Calculations on delta-MoN [P6$_{3}$mc] (-2% biaxial strain in the (0001) plane) with DFT (PBEsol) yield a volume per atom of 9.6 Å³/atom. When unstrained MoN (P63mc) is measured, the volume is 10.01 Å³/atom (diffraction).
Calculations on NiCu$_{2}$ [Fm-3m] with RPBE yield a volume per atom of 14.4 Å³/atom.
Calculations on HgZnSTe [R3m] (+1% uniaxial strain along [11-20]) with Stillinger-Weber (force field) yield a volume per atom of 25.9 Å³/atom.
With MACE-MPA-0 (machine-learned potential), we obtain for CoNiSi [Amm2] a volume per atom of 11.1 Å³/atom.
Calculations on 3R-MoS2 [R3m] (at 1.5 GPa) with PET-OMat-S+D3(BJ) (machine-learned potential) yield a volume per atom of 16.9 Å³/atom. When MoS2 (R3m) at ambient pressure is measured, the volume is 17.68 Å³/atom (diffraction).
With CHGNet 0.3.0 (machine-learned potential), we obtain for Hf$_{3}$ZrO$_{8}$ [P-42m] (+1.6% biaxial strain in the (001) plane) a volume per atom of 11.7 Å³/atom.
Calculations on InGa2AlSb2As2 [Cm] with DFT (PBE) yield a volume per atom of 28.3 Å³/atom.
Calculations on GaBNP [P-6m2] (+1.6% uniaxial strain along [11-20]) with PBE+D3(BJ) yield a volume per atom of 15.0 Å³/atom.
With PBE+D3(BJ), we obtain for BiSb$_{3}$SeTe$_{5}$ [R3m] (+3% uniaxial strain along [1-100]) a volume per atom of 31.3 Å³/atom.
Calculations on MgHgTe$_{10}$ [C2/m] with PBE+D3(BJ) yield a volume per atom of 31.5 Å³/atom.
With MACE-MPA-0+D3(BJ) (machine-learned potential), we obtain for HfZrS$_{3}$Se [P3m1] (+1.2% biaxial strain in the (0001) plane) a volume per atom of 22.8 Å³/atom.
With DFT (PBE), we obtain for GaAlAsSb [R3m] (at 1 GPa) a volume per atom of 26.2 Å³/atom.
Calculations on Mg$_{2}$TiHfO$_{6}$ [R3] with DFT (PBE) yield a volume per atom of 11.2 Å³/atom.
Calculations on Sc2In3AlN6 [Cm] (-2.4% biaxial strain in the (001) plane) with MACE-MPA-0 (machine-learned potential) yield a volume per atom of 11.6 Å³/atom.
With PET-MAD-S 1.6+D3(BJ) (machine-learned potential), we obtain for Y$_{3}$Al$_{5}$N$_{8}$ [Cmm2] a volume per atom of 10.7 Å³/atom.
With PET-OMAD-S (machine-learned potential), we obtain for Ba2BiNbO6 [P4/mmm] (at 6 GPa) a volume per atom of 14.9 Å³/atom.